formula  space group  case  theory  remark  result  experiment
AlB₂N₂P  Cm, No. 8  [001] axis strained uniaxially by -1.5%  DFT (LDA)  -  theoretical VBM–CBM gap 0.60 eV  -
Cr₄Pd₄Ga₂Si₅  I4/mmm, No. 139  -  DFT-PBE  -  lattice parameter a 12.97 Å; c lattice constant 5.258 Å  -
ordered Ge₀.₅Sn₀.₅O₂  Cmmm, No. 65  -  DFT-PBE  -  volume per atom 11.1 Å^3/atom  -
RbCl  Pm-3m  +3.6% uniaxial strain along [110]  GW (G0W0 from LDA)  -  theoretical VBM–CBM gap 7.68 eV  unstrained RbCl (Fm-3m): band gap 8.3 eV
ordered Na₀.₅Li₀.₅TaO₃  R3, No. 146  -  DFT-PBEsol  -  hole effective mass (harmonic mean over directions) 2.304 mₑ  -
ordered Ba₀.₅Sr₀.₅PbO₃  P4mm, No. 99  -  DFT (r2SCAN)  -  mean density of states in a window of roughly ±0.2 eV centred on E_F 0.191 states/eV per atom  -
Zn4SSe3  P3m1  -  GW (G0W0 from PBEsol)  -  theoretical minimum vertical band gap 2.311 eV  -
ZnSnSb2  I-42d  -  DFT-PBEsol  -  lattice parameter a 6.277 Å; c lattice constant 12.62 Å; density ρ 5.713 g/cm^3; mean distance to the closest neighbouring atom 2.676 Å; smallest first-neighbour distance of antimony 2.625 Å; longest Sb bond length in the first coordination shell 2.828 Å  a = 6.273, c = 12.546 Å (chalcopyrite, 298 K), density 5.752 g/cm³ (chalcopyrite, X-ray)
BN  -  sheet, +3% biaxial strain in its plane  rev-vdW-DF2  -  strain-induced change in total energy 49.67 meV atom⁻¹; average in-plane stress (tensile positive) 9.235 N/m  -
ZnCdGaSc₃O₈  R3m, No. 160  -  r²SCAN+D3(BJ)  -  volume per atom 11.9 Å^3/atom  -
MgPbZr₂S₆  Pmm2, No. 25  -  DFT-PBEsol  -  longest Zr bond length in the first coordination shell 2.691 Å  -
Pb₄GeSeTe₄  R3m, No. 160  biaxially strained by +0.8% in the (0001) plane  GFN1-xTB (tight binding)  -  strain-induced change in total energy 0.886 meV atom⁻¹; average in-plane stress (σ_xx + σ_yy)/2 (tensile > 0) 0.602 GPa  -
LaScAl₂O₆  I-42m, No. 121  -  optB86b-vdW  -  theoretical VBM–CBM gap 3.12 eV  -
TiTaWMo  Cmm2  +1.6% biaxial strain in the (010) plane  EAM (force field)  -  strain-induced change in total energy 9.153 meV atom⁻¹; average in-plane stress (σ_xx + σ_yy)/2 (tensile > 0) 5.343 GPa  -
TaVMoC₂  R3m, No. 160  -  DFT (r2SCAN)  -  lattice parameter a 3.046 Å; c lattice constant 21.43 Å; density ρ 10.18 g/cm^3; mean distance to the closest neighbouring atom 2.116 Å; smallest first-neighbour distance of vanadium 2.123 Å; longest V bond length in the first coordination shell 2.137 Å  -
W2Ti2SeSTe6  Pm  -  rev-vdW-DF2  -  average of the 6 shortest interatomic distances from the Ti site 2.711 Å  -
ordered AlP₀.₆As₀.₄  R3m, No. 160  -  PET-OMat-S (machine-learned potential)  -  volume per atom 21.9 Å^3/atom  -
ordered InAs₀.₅Sb₀.₅  P3m1, No. 156  biaxially strained by +2% in the (0001) plane  DFT-PBE  -  strain component in the direction normal to (0001) -0.978 %  -
YInAlN₃  P2₁, No. 4  -  DFT-PBEsol  doubtful  hole effective mass (harmonic mean over directions) 1.881 mₑ  -
zinc-blende Si₀.₅Ge₀.₅  -  -  GW (G0W0 from LDA)  -  theoretical VBM–CBM gap 1.03 eV  Si0.5Ge0.5 (alloy, amorphous): optical gap 1.45 eV (film, hydrogenated a-Si,Ge:H, about 50 at.% Ge, glow discharge, Tauc plot)
ordered AlSe₀.₅S₀.₅  P-6m2, No. 187  biaxially strained by +1.6% in the (0001) plane  GW (G0W0 from PBE)  -  theoretical minimum vertical band gap 3.210 eV  -
Sc2AlGaO6  R-3  at 15 GPa  PET-OMat-S (machine-learned potential)  -  volume per atom 9.7 Å^3/atom  -
β-lead dioxide  P4₂/mnm, No. 136  -  PET-OMat-S (machine-learned potential)  -  volume per atom 14.8 Å^3/atom  volume 13.88 Å³/atom (diffraction)
ordered Mg₀.₅Zn₀.₅SiN₂  Pc, No. 7  -  DFT-PBEsol  -  volume per atom 10.4 Å^3/atom  -
Ir₃Ag₃Sb₂  P4mm, No. 99  -  DFT-PBEsol  -  E_f 0.19 eV/atom  -
Ti₃Co₃Ge₂Si  P-6, No. 174  -  DFT-PBE  -  mean density of states in a window of roughly ±0.2 eV centred on E_F 0.800 states/eV per atom  -
LaYO₃ (lanthanum yttrium oxide)  P-3m1, No. 164  biaxially strained by +2.4% in the (0001) plane  DFT (LDA)  -  lowest ω_opt(Γ) (< 0 if imaginary) 79.00 cm⁻¹; average electronic part of the relative permittivity 4.800; mean long-wavelength refractive index 2.191; extraordinary minus ordinary refractive index 0.003  -
Cd4Hg2SSe5  P3m1  +1.6% biaxial strain in the (11-20) plane  PET-OMAD-S (machine-learned potential)  -  volume per atom 28.2 Å^3/atom  -
Co₂AgCu₂  C2/m, No. 12  [001] axis strained uniaxially by +1%  DFT-PBEsol  -  theoretical VBM–CBM gap 0.00 eV  -
Ag₅CuSn₂  Pm, No. 6  [100] axis strained uniaxially by +1.5%  DFT-PBE  -  lattice parameter a 5.227 Å; lattice constant b 4.788 Å; c lattice constant 5.992 Å; density ρ 9.304 g/cm^3; mean distance to the closest neighbouring atom 2.917 Å; smallest first-neighbour distance of tin 2.903 Å  -
Cd₄SiS₆  Cc, No. 9  -  HSE06@PBE  -  theoretical VBM–CBM gap 2.52 eV  band gap 2.75 eV (monoclinic)
RbAg₄In₆  P-6m2, No. 187  P = 4 GPa  WC  -  mean density of states in a window of roughly ±0.4 eV centred on E_F 0.309 states/eV per atom  -